Computed values

compound & space group & system & functional & remark & result & experimental value \\
\hline
H$_2$CdO$_2$ & P$\bar{3}$m1, trigonal & two-dimensional (2D) nanosheet, 3-layer-thick film & HSE06@PBE & - & computed E$_g$ 3.52 eV & H2CdO2 (P-3m1): band gap = 4.45 eV (nanostructure, 40 nm, optical absorption) \\
ordered CrCl$_{1.5}$Br$_{1.5}$ & R3, rhombohedral & two-dimensional (2D) nanosheet, 2-layer-thick film & MS2 & - & maximum site-projected spin moment 2.898 Bohr magnetons & - \\
LiNaAg$_2$O$_2$ & C2/c, monoclinic & - & DFT (PBE) & - & ΔH$_f$ -0.85 eV/atom & - \\
δ′-dititanium nitride & - & - & DFT (PBE) & doubtful: it includes the strain energy of another functional's geometry & ΔH$_f$ -1.34 eV/atom & Ti2N (P42/mnm): formation enthalpy = -397.4 kJ/mol, or -1.373 eV/atom (handbook value quoted as experimental) \\
Cs3Rb3Au2Ge8 & Pmm2 & - & MACE-MPA-0 (machine-learned potential) & - & mean atomic volume 36.2 Å³ per atom & - \\
chalcopyrite CdSnP2 & I-42d & (110) surface, 4.2 Å film & DFT (r2SCAN) & - & computed E$_g$ 1.60 eV & bulk CdSnP2 (chalcopyrite, I-42d): band gap = 1.17 eV \\
WSSe & - & neutral W monovacancy in a sheet, simulation box of 36 atoms & DFT (PBE) & - & computed widest band gap in the vicinity of the Fermi level 0.814 eV; computed energy of the lowest unoccupied state relative to the highest occupied state 0.158 eV & - \\
InGa$_3$As$_2$Sb$_2$ & Amm2, orthorhombic & neutral Sb-on-As antisite, 32-atom cell, chemical potentials of the pure elements & DFT (PBEsol) & doubtful: it includes the strain energy of another functional's geometry & energy of formation 0.11 eV & - \\
HfNbO4 & I41/a & (001) surface, 5.2 Å film & DFT (r2SCAN) & - & computed E$_g$ 0.00 eV & - \\
rock-salt BaSe & Fm-3m & (001) surface, 9.9 Å film & HSE06+D3(BJ) & - & computed E$_g$ 2.75 eV & bulk BaSe (NaCl structure, Fm-3m): band gap = 3.42 eV (2 K, indirect, X-Gamma) \\
beta-LiAsSe$_2$ & - & (010) facet, 8.1 Å slab & DFT (PBEsol) & - & electron affinity 4.63 eV & - \\
GaAl3O6 & R-3 & - & DFT (PBE) & - & mean atomic volume 9.1 Å³ per atom & - \\
Al2O3 & R-3 & neutral H interstitial, 70-atom cell & DFT (PBEsol) & - & largest displacement magnitude among host-lattice atoms 0.338 Å & - \\
1T-tantalum disulfide & - & - & PET-OMat-S (machine-learned potential) & doubtful: it includes the strain energy of another functional's geometry & ΔH$_f$ -1.02 eV/atom & TaS2 (phase not stated): formation enthalpy = -84.6 kcal/mol (298 K) \\
Be$_2$ZnF$_6$ & C222, orthorhombic & - & GLLB-SC & doubtful & hole effective mass (harmonic mean over directions) 3.908 m0 & - \\
CdZnNF & P3m1 & - & DFT (PBE) & - & computed E$_g$ 0.00 eV & - \\
ZrTaB$_2$ & R$\bar{3}$m, rhombohedral & B-site Cl, 12.5% Cl substitution & optB88-vdW & - & density of states within about 0.4 eV of the Fermi energy 0.320 states/eV per atom & - \\
TiCrSe2 & P-3m1 & (11-20) surface, 7.1 Å film & PET-OMat-S (machine-learned potential) & - & E$_{surf}$ 0.51 J/m^2 & - \\
VMn7C2 & P4/mmm & - & DFT (LDA) & doubtful & computed E$_g$ 0.00 eV & - \\
θ-tantalum nitride & P$\bar{6}$m2, hexagonal & Ta-site Hf, substitution level 1/18 & DFT (PBEsol) & doubtful & density of states within about 0.4 eV of the Fermi energy 0.143 states/eV per atom & - \\
WMoSe$_2$Te$_2$ & P$\bar{6}$m2, hexagonal & Se-site P, substitution level 1/8 & rev-vdW-DF2 & - & lattice constant a 3.423 Å; lattice parameter c 13.31 Å; mean distance between the dopant and its 3 nearest neighbours 2.440 Å; relative change in mean atomic volume -1.515 % & - \\
In$_3$P$_2$As & I$\bar{4}$m2, tetragonal & - & DFT (PBEsol) & doubtful: the gap is so narrow that the bands may be inverted & average electron effective mass 0.02 m0 & - \\
CeLaH4 & R-3m & - & DFT (PBE) & - & maximum site-projected spin moment 0.709 Bohr magnetons & - \\
BaYbPBr & R3m, rhombohedral & (11$\bar{2}$0) facet, 6.7 Å slab & DFT (PBE) & 4f levels left out & electron affinity 2.44 eV & - \\